{"formula": "MgSnO3", "sg": "R3c, No. 161", "case": "-2% uniaxial deformation along [0001]", "xc": "GGA-PBE", "remark": "doubtful; without LO-TO splitting", "highest optical phonon frequency at Γ [cm-1]": 622}
{"formula": "Hf2TiSnS8", "case": "freestanding sheet, uniaxial ΔL/L0 = +0.5% along the in-plane direction orthogonal to a shortest lattice vector", "xc": "GGA-PBE", "CBM effective mass [m_e]": 0.36}
{"formula": "GaAl2As2Bi", "sg": "P3m1, No. 156", "xc": "GGA-PBEsol", "cell volume per atom [A^3/atom]": 25.6}
{"formula": "PbF2", "sg": "Fm-3m", "case": "+2.4% biaxial strain in the (001) plane", "xc": "GW (G0W0@PBE)", "calculated smallest valence-to-conduction band gap at the same k-point [eV]": 6.425, "observed": "unstrained PbF2 (Fm-3m): band gap = 5.84 eV (298 K, reflectance)"}
{"formula": "TiSiC2", "sg": "P3m1", "case": "P3m1 order with 25% unlike pairs", "xc": "GGA-PBEsol", "energy per atom referenced to the P63mc atomic arrangement [meV per atom]": -35.27}
{"formula": "LiLa4AuO8", "sg": "Cmmm, No. 65", "case": "+4.5% strain along [001], no Poisson relaxation", "xc": "GGA-PBEsol", "mean distance to the closest neighbouring atom [Å]": 2.246, "d_min(Au–first shell) [Å]": 2.025, "longest Au–neighbour distance in the first coordination sphere [Å]": 2.025}
{"formula": "wurtzite GaN", "xc": "GGA-PBE", "remark": "without LO-TO splitting", "highest optical phonon frequency at Γ [cm-1]": 657, "observed": "highest zone-centre phonon = 692 cm⁻¹ (300 K, inelastic x-ray scattering)"}
{"formula": "La2MnRhAl2", "sg": "P21/m", "xc": "GGA-PBE", "largest atomic spin magnetic moment [Bohr magnetons]": 3.040}
{"formula": "Be3La2P4", "sg": "P-6m2, No. 187", "case": "(0001) in-plane biaxial strain of -0.75%", "xc": "PBE+D3", "cell volume per atom [A^3/atom]": 21.6}
{"formula": "AuVO2", "sg": "R-3m, No. 166", "case": "+1.5% uniaxial deformation along [0001]", "xc": "PBE+D3(BJ)", "DOS near EF (about ±0.2 eV) [states/eV per atom]": 0.398, "mean magnitude of the group velocity on the Fermi surface [10⁵ m/s]": 3.112, "spin polarization ratio near the Fermi energy [%]": 75.40, "largest atomic spin magnetic moment [Bohr magnetons]": 0.968, "energy difference ΔE with respect to the unstrained lattice [meV per atom]": 0.211, "uniaxial stress (tension positive) [GPa]": 0.664}
{"formula": "Fe9CoPtPd", "sg": "Pm, No. 6", "case": "+0.8% uniaxial deformation along [001]", "xc": "GGA-PBEsol", "longest Pd–neighbour distance in the first coordination sphere [Å]": 3.165, "mean transverse strain ε_trans [%]": -0.289}
{"formula": "CsBe2BO3F2", "sg": "R32, No. 155", "xc": "GGA-PBEsol", "CBM effective mass [m_e]": 0.50}